DFT results

Q: What does HSE06 give for AgIrPt₄Al₈ (No. 10)?
A: The formation enthalpy is -0.98 eV per atom.

Q: What does PBEsol give for CoPt (No. 38)?
A: The mean atomic volume is 13.0 A^3/atom.
Experiment gives CoPt (P4/mmm) a volume of 13.34 Å³/atom (diffraction).

Task: estimate the HSE06 result for In3AlAs4 (P2/m) (on the lattice of In3AlSb4) (remark: doubtful: a control may not isolate what it is meant to, or may not be quite as described).
Answer: electronic DOS in a window of about ±0.2 eV centered on the Fermi energy 0.386 states/eV per atom

Task: estimate the GW (G0W0@r2SCAN) result for Rb₂PbHfSe₄ (No. 2) (P-1 order).
Answer: computed bandgap 2.58 eV

Task: estimate the HSE06 result for In₅Ga₂P₆As (No. 160).
Answer: computed smallest direct gap 0.949 eV

Q: What does MACE-MPA-0 (machine-learned potential) give for Co3Si (P63/mmc) (-1.5% uniaxial strain along [1-100])?
A: The mean atomic volume is 10.6 A^3/atom.

Q: What does r2SCAN give for In2MnZnF6 (Fm-3m)?
A: The bulk modulus K is 80 GPa.

Q: What does r2SCAN+D3(BJ) give for L-cysteine form I (C₃H₇NO₂S)?
A: The a is 5.394 Å, the lattice parameter b is 8.080 Å, the unit-cell parameter c is 11.89 Å, the density is 1.553 g/cm³ and the ⟨d_NN⟩ is 1.147 Å.
Measurements on it find a = 5.416, b = 8.143, c = 11.937 Å (30 K, diffraction, on the paper's own axes).

Q: What does LDA give for CuAgIrBr6 (R3) (-1.2% biaxial strain in the (0001) plane) (remark: doubtful: the smearing may have much effect on the result)?
A: The spin polarization around the Fermi energy is -19.89 % and the largest local spin magnetic moment μ_spin is 0.207 μ_B.

Task: estimate the HSE06+D3(BJ) result for VSn₂S₆ (No. 12).
Answer: largest local spin magnetic moment μ_spin 1.058 μ_B

Q: What does r2SCAN give for V₃RhPt₄ (No. 38) (at 8 GPa)?
A: The mean atomic volume is 13.8 A^3/atom.

Q: What does rev-vdW-DF2 give for SiI3At (Pmn21) (at 4 GPa)?
A: The average electron effective mass is 0.47 m_e.

Q: What does rVV10 give for C₄H₈N₃O₄As (No. 1)?
A: The formation enthalpy is -0.54 eV per atom.

Task: estimate the HSE06 result for Mg2ZnHgTe4 (Aem2).
Answer: computed bandgap 2.03 eV

Q: What does MACE-MPA-0 (machine-learned potential) give for TiWCo₅RhAl₄ (No. 47)?
A: The bulk modulus K is 203 GPa.

Q: What does LDA (VWN) give for MgSc2Ir (P4/mmm) (+1% biaxial strain in the (110) plane, other dimensions held)?
A: The electronic DOS in a window of about ±0.2 eV centered on the Fermi energy is 0.668 states/eV per atom and the avg. Fermi velocity v_F is 3.683 10⁵ m/s.

Q: What does LDA give for LaMnSiN (No. 129)?
A: The mean atomic volume is 14.8 A^3/atom.

Task: estimate the HSE12s result for Zn₄Sn₃SiP₈ (No. 5) (+1.2% biaxial strain in the (001) plane).
Answer: computed bandgap 1.85 eV

Q: What does PBEsol give for Mg₂Sn₅S₅Se₂ (No. 160) (on the lattice of Mg2Pb5S5Se2)?
A: The computed bandgap is 0.00 eV.

Q: What does HSE12 give for SrHfSb₂O₈ (No. 147) (on the lattice of SrHfP2O8)?
A: The strong-absorption onset (α = 10 μm⁻¹) is 5.393 eV, the power reflection coefficient at 589 nm is 10.47 %, the RI at 589 nm is 1.957, the extinction coefficient at 589 nm is 0.000, the RI at 193 nm is 2.372 and the extinction coefficient at 193 nm is 0.583.

Task: estimate the MACE-MPA-0 (machine-learned potential) result for CrZn₆Ga₆ (No. 12).
Answer: mean atomic volume 16.4 A^3/atom

Task: estimate the PBEsol result for HfZrVSe₆ (No. 156).
Answer: electronic DOS in a window of about ±0.2 eV centered on the Fermi energy 0.553 states/eV per atom, spin polarization around the Fermi energy 44.24 % and largest local spin magnetic moment μ_spin 1.700 μ_B

Q: What does HSE06 give for Cs₂Zn₃Cd₅P₂As₄ (No. 42)?
A: The formation enthalpy is -0.31 eV per atom.

Task: estimate the PET-OMat-S (machine-learned potential) result for PdNi₂Sn (No. 123) (remark: without LO-TO splitting).
Answer: ω_max(Γ) 236 cm-1